DFT results

Q: What does DFT-HSE06 give for AgGeTe₂ in Pmn2₁?
A: The calculated band gap E_g is 0.00 eV.

Task: estimate the DFT-HSE06 result for BaHfS₃ in R-3.
Answer: calculated band gap E_g 3.48 eV

Task: estimate the DFT-HSE06 result for As2Se2S in R3m.
Answer: calculated band gap E_g 1.06 eV
Experimentally, As2Se2S (amorphous) has an optical gap of 1.62 eV (298 K, photon energy where absorption coefficient is about 8 cm-1, optical transmission).

Q: What does DFT-HSE06 give for TlCdCoCl₅ in C2/c?
A: The calculated band gap E_g is 4.05 eV.

Task: estimate the DFT-HSE06 result for C₁₂H₂₀N₁₀O₆Zn in P-1.
Answer: calculated band gap E_g 4.62 eV

Task: estimate the DFT-r2SCAN result for Pd₄Pt₅Al₄ in I4/m.
Answer: calculated band gap E_g 0.00 eV

Q: What does DFT-HSE06 give for K₂Li₂CeSe₄ in C2/m?
A: The calculated band gap E_g is 1.83 eV.

Q: What does DFT-HSE06 give for Cs₃(AsF₆)F in P4/mbm?
A: The calculated band gap E_g is 1.83 eV.

Q: What does DFT-HSE06 give for BaZnGeSe₄ in Ama2?
A: The calculated band gap E_g is 2.43 eV.
In the lab, it shows a band gap of 2.46 eV (powder).

Q: What does DFT-HSE06 give for Ti₃Ni₄P₄ in Pm?
A: The calculated band gap E_g is 0.00 eV.

Q: What does DFT-r2SCAN give for MgFe2NiC in P4/mmm?
A: The calculated band gap E_g is 0.00 eV.

Task: estimate the DFT-r2SCAN result for Ca₃Si in Pnma.
Answer: calculated band gap E_g 0.00 eV

Q: What does DFT-HSE06 give for Ga₂TiO₅ in P2₁?
A: The calculated band gap E_g is 4.84 eV.

Q: What does DFT-HSE06 give for Cs₄CaU₃O₁₂ in Im-3m?
A: The calculated band gap E_g is 3.66 eV.

Task: estimate the DFT-HSE06 result for Tl₂CeScSe₄ in P2/m.
Answer: calculated band gap E_g 1.40 eV

Task: estimate the DFT-HSE06 result for Li₂BaTiS₄ in I-42m.
Answer: calculated band gap E_g 3.17 eV